Simulation summary

Crystal	Symmetry	System	Functional	Volume [Å³/atom]	measured
ScInAlN3	P3m1	-	DFT (PBEsol)	10.7	-
sphalerite SeZn	-	(001)-plane biaxial strain: +1%	Stillinger-Weber (force field)	23.0	unstrained SeZn (F-43m): volume = 22.55 Å³/atom (diffraction)